First-principles data

compound  space group  system  functional  remark  calculated lowest direct bandgap [eV]  experiment
Pb$_{4}$Sn$_{2}$Ta$_{2}$O$_{13}$  No. 44  -  PBEsol  -  1.833  -
ordered ScAl$_{0.5}$Ga$_{0.5}$O$_{3}$  No. 146  -  BLYP  -  4.135  -
NaCl-type LiH  -  uniaxial ε_[111] = +1.6%, ε$_{⊥}$ = 0  GW (G0W0@LDA)  -  4.641  -
Cs$_{3}$TaO$_{8}$  No. 121  -  LAK  -  4.218  -
ordered Ba$_{0.5}$Ca$_{0.5}$TiO$_{3}$  No. 99  -  WC  doubtful: it relaxed to a cell whose proportions differ from the given one's by over 8%  2.276  -
Pb$_{4}$Sn$_{2}$Bi$_{2}$O$_{13}$  No. 44  -  HSE06@PBE  -  2.550  -
HfZr3Se8  P-4m2  at 1 GPa  PBE0@PBE  doubtful: the step to a band edge, which was taken from another method's bands, may not hold here  1.884  -
GeSiN$_{2}$O  No. 4  under biaxial strain of +2.25% in the (100) plane  GW (G0W0@PBE)  -  5.346  -
CsCl-type CsBr  Pm-3m  -  GW (G0W0@LDA)  -  6.369  band gap = 7.3 eV
Zn6SeS2Te3  P31m  -  PBEsol+D3  -  0.425  -
SnGeBi4Te8  -  sheet, +3% uniaxial strain in its plane, at right angles to a shortest lattice vector, other dimensions held  PBE  -  0.866  -
NbOCl3  P-421m  +3.6% uniaxial strain along [100]  rev-vdW-DF2  -  2.792  -
rock-salt LiCl  Fm-3m  +0.8% biaxial strain in the (110) plane  GW (G0W0@PBE)  -  9.081  unstrained LiCl (rock salt, Fm-3m): band gap = 9.4 eV (mostly low-temperature values)
Cs$_{2}$HgF$_{4}$  No. 139  +3% (001) biaxial strain, out-of-plane dimension fixed  PBE  -  3.617  -
hexagonal BaTiO3  P63/mmc  -  HSE06  -  3.291  BaTiO3 (P4mm): smallest direct gap = 3.05 eV (298 K, optical absorption)
α-CaF$_{2}$  -  -  GW (G0W0@PBE)  -  10.62  smallest direct gap = 12.1 eV (far-UV reflectance)
galena (PbS)  No. 225  uniaxial [110] strain of +4.5%  GW (G0W0@LDA)  -  0.841  unstrained PbS (rocksalt, Fm-3m): smallest direct gap = 0.41 eV (300 K, direct)
NaAgTe  No. 62  at a pressure of 8 GPa  GLLB-SC  -  1.567  -
ordered BaZr$_{0.5}$Ti$_{0.5}$O$_{3}$  No. 99  under biaxial strain of -3% in the (110) plane  GW (G0W0@PBE)  -  4.195  -
GaAlWO$_{6}$  No. 113  -  SCAN  -  1.717  -
CsKTeCl$_{6}$  No. 216  under biaxial strain of +4.5% in the (111) plane  PBEsol  -  2.744  -
TiO2  P6222  -  GW (G0W0@PBE)  -  5.562  TiO2 (anatase, I41/amd): smallest direct gap = 3.5 eV
6H-SiC  P63mc  started as P63mc  HSE06@PBE  -  4.184  SiC (3C, F-43m): smallest direct gap = 6.0 eV (298 K)
ordered Si$_{0.5}$Ge$_{0.5}$  No. 156  uniaxial [11$\bar{2}$0] strain of +2.4%  PBEsol  doubtful: the gap is so narrow that the bands may be crossed or inverted  0.173  -